Calculated properties

Platinum substituting for copper in tetragonal NiCuAl2 in P4/mmm, tetragonal (Pt doping level: 25%) was studied in DFT (PBE), where its lattice constant a equals 2.943 Å, its lattice constant c equals 5.951 Å, its mean distance from the doped site to its 8 nearest neighbours equals 2.626 Å and its change in volume per atom equals 1.587 %. trigonal HfSTe in P-3m1, trigonal was studied in PBE+D3(BJ), where its lattice constant a equals 3.703 Å, its lattice constant c equals 12.51 Å, its density equals 7.558 g/cm³, its mean distance to the nearest neighbour equals 2.705 Å and its mean distance from Te to its 3 nearest neighbours equals 2.847 Å. Germanium substituting for aluminum (site 3 of 3) in rhombohedral In2Al3As5 in R3m, rhombohedral (Ge doping level: 11.1%) was studied in DFT (PBEsol), where its lattice constant a equals 4.154 Å, its lattice constant c equals 50.55 Å, its mean distance from the doped site to its 4 nearest neighbours equals 2.544 Å and its change in volume per atom equals 0.926 %. Within DFT (PBEsol), carbon substituting for nitrogen (next to 6 Hf) in rhombohedral Hf2ZrTi2N5 in R-3m, rhombohedral (C doping level: 5%) is found to have a lattice constant a of 3.125 Å, a lattice constant c of 37.94 Å, a mean distance from the doped site to its 6 nearest neighbours of 2.234 Å and a change in volume per atom of 0.407 %. tetragonal Pb2SSe in P4/mmm, tetragonal was studied in DFT-LDA, where its lattice constant a equals 4.203 Å, its lattice constant c equals 5.940 Å, its density equals 8.314 g/cm³, its mean distance to the nearest neighbour equals 2.970 Å and its shortest distance between two atoms equals 2.970 Å. Ga7AlAs8 in Cm was studied in DFT (PBE), where its lattice constant a equals 14.12 Å, its lattice constant b equals 8.151 Å and its lattice constant c equals 7.058 Å. Bromine substituting for chlorine in cubic Cs4ZnCl6 in Im-3m, cubic (1 of 18 replaced) was studied in DFT (PBEsol), where its lattice constant a equals 9.631 Å, its mean distance from the doped site to its nearest neighbour equals 3.473 Å and its change in volume per atom equals 0.812 %. L11 PtCu was studied in DFT (PBE), where its lattice constant a equals 2.734 Å and its lattice constant c equals 12.98 Å. In experiments on PtCu (R-3m), a = 2.7, c = 12.9 Å (L1_1 (rhombohedral, ordered)). Cadmium substituting for aluminum (site 1 of 4) in trigonal Al4Se3S in P3m1, trigonal (1 of 16 replaced) was studied in PBE+D3(BJ), where its lattice constant a equals 3.723 Å, its lattice constant c equals 15.86 Å, its mean distance from the doped site to its 4 nearest neighbours equals 2.556 Å and its change in volume per atom equals 0.268 %. triclinic W2SSe3 in P-1, triclinic was studied in r²SCAN+D3(BJ), where its lattice constant a equals 3.266 Å, its lattice constant b equals 5.652 Å and its lattice constant c equals 13.32 Å. Within DFT (PBE), tetragonal In4Sb2AsP in P-42m, tetragonal is found to have a lattice constant a of 6.348 Å and a lattice constant c of 6.375 Å. orthorhombic BaF2 in Pnma was studied in DFT (PBE), where its lattice constant a equals 6.811 Å, its lattice constant b equals 4.115 Å, its lattice constant c equals 8.016 Å, its density equals 5.183 g/cm³, its mean distance to the nearest neighbour equals 2.659 Å and its shortest distance between two atoms equals 2.637 Å. As measured, BaF2 (Pnma) has a density of 5.409 g/cm³ (orthorhombic). Within DFT (PBEsol), rhombohedral Ge5Si9 in R3m, rhombohedral is found to have a lattice constant a of 3.896 Å and a lattice constant c of 66.73 Å. Within DFT-LDA, indium substituting for silicon (site 6 of 8) in 24R-SiC (In doping level: 4.17%) is found to have a lattice constant a of 3.084 Å, a lattice constant c of 60.69 Å, a mean distance from the doped site to its 4 nearest neighbours of 2.126 Å and a change in volume per atom of 1.965 %. rhombohedral Cd2Zn3S3Se2 in R3m, rhombohedral was studied in DFT-LDA, where its lattice constant a equals 3.950 Å, its lattice constant c equals 48.83 Å, its density equals 5.098 g/cm³, its mean distance to the nearest neighbour equals 2.398 Å and its shortest distance between two atoms equals 2.285 Å. Within DFT (PBEsol), Al substituting for Ge in Na2GeO3 in Cm (1 in 6) is found to have a lattice constant a of 6.286 Å, a lattice constant b of 10.78 Å, a lattice constant c of 4.934 Å, a mean distance from the doped site to its 4 nearest neighbours of 1.765 Å and a change in volume per atom of 0.142 %. RbZn4As3 in P4/mmm was studied in r2SCAN meta-GGA, where its lattice constant a equals 4.150 Å and its lattice constant c equals 10.41 Å. Experimentally, RbZn4As3 (P4/mmm) has a = 4.171, c = 10.355 Å (200 K, diffraction). Cadmium substituting for gallium in CuAu-type InGaP2 (1 of 8 replaced) was studied in DFT (PBEsol), where its lattice constant a equals 4.008 Å, its lattice constant c equals 5.700 Å, its mean distance from the doped site to its 4 nearest neighbours equals 2.521 Å and its change in volume per atom equals 1.124 %. Within DFT (PBE), PbFe2ZrO6 in R3 is found to have a lattice constant a of 5.456 Å and a lattice constant c of 14.30 Å. Bromine substituting for selenium in monoclinic CuAlSSe in Cm, monoclinic (at a (11-20) biaxial strain of -2.25% (ordered structure's axes), site fraction 1/9) was studied in DFT (PBE), where its lattice constant a equals 6.573 Å, its lattice constant b equals 3.966 Å, its lattice constant c equals 6.650 Å, its mean distance from the doped site to its 4 nearest neighbours equals 2.926 Å and its change in volume per atom equals 0.759 %. TbAuCu4 in F-43m was studied in DFT (PBE), where its lattice constant a equals 7.157 Å. Experimentally, TbAuCu4 (F-43m) has a = 7.175 Å (AuBe5 type). MoSi2-type Au2Al was studied in DFT (PBEsol), where its lattice constant a equals 3.331 Å, its lattice constant c equals 8.731 Å, its density equals 14.43 g/cm³, its mean distance to the nearest neighbour equals 2.724 Å and its shortest distance between two atoms equals 2.724 Å. B substituting for N in Hf3CN2 in P-3m1 (1 in 8) was studied in r2SCAN meta-GGA, where its lattice constant a equals 3.242 Å, its lattice constant c equals 7.924 Å, its mean distance from the doped site to its 6 nearest neighbours equals 2.292 Å and its change in volume per atom equals 1.725 %. Within DFT (PBEsol), cubic Mn3Ge in Pm-3m, cubic is found to have a lattice constant a of 3.593 Å. Zinc substituting for cobalt in trigonal Co2Pd in P-3m1, trigonal (Zn doping level: 25%) was studied in DFT (PBE), where its lattice constant a equals 2.670 Å, its lattice constant c equals 6.331 Å, its mean distance from the doped site to its 12 nearest neighbours equals 2.652 Å and its change in volume per atom equals 3.611 %. Within PBE+D3(BJ), rhombohedral BiSbSeTe2 in R3m, rhombohedral is found to have a lattice constant a of 4.245 Å and a lattice constant c of 29.52 Å. Tantalum substituting for tungsten in trigonal W2ReO9 in P-3m1, trigonal (Ta doping level: 25%) was studied in DFT (PBEsol), where its lattice constant a equals 5.386 Å, its lattice constant c equals 6.608 Å, its mean distance from the doped site to its 6 nearest neighbours equals 1.960 Å and its change in volume per atom equals 1.297 %. Within DFT (PBE), LaFeSi in P4/nmm is found to have a lattice constant a of 4.091 Å and a lattice constant c of 7.218 Å. Experiment gives it a = 4.11, c = 7.16 Å (tetragonal layered 111-type, powder X-ray diffraction). Ga substituting for Ni in FePt2Ni in P4/mmm (1 in 8) was studied in DFT-LDA (remark: not the ground state), where its lattice constant a equals 3.800 Å, its lattice constant c equals 3.584 Å, its mean distance from the doped site to its 12 nearest neighbours equals 2.669 Å and its change in volume per atom equals 0.772 %. Within DFT (PBE), orthorhombic WSi2 in Fmmm, orthorhombic is found to have a lattice constant a of 4.566 Å, a lattice constant b of 4.568 Å, a lattice constant c of 7.868 Å, a density of 9.713 g/cm³, a mean distance to the nearest neighbour of 2.612 Å and a mean distance from W to its 10 nearest neighbours of 2.629 Å. In the lab, WSi2 (tetragonal, I4/mmm) shows a density of 9.87 g/cm³ (theoretical density). Within DFT (PBEsol), Sr4Ti3O10 in I4/mmm is found to have a lattice constant a of 3.890 Å and a lattice constant c of 27.99 Å. When it is measured, a = 3.9, c = 28.1 Å (Ruddlesden-Popper). Ga substituting for Ge in KAlGeO4 in P31c (1 in 6) was studied in DFT (PBEsol), where its lattice constant a equals 5.273 Å, its lattice constant c equals 9.020 Å, its mean distance from the doped site to its 4 nearest neighbours equals 1.831 Å and its change in volume per atom equals 0.847 %.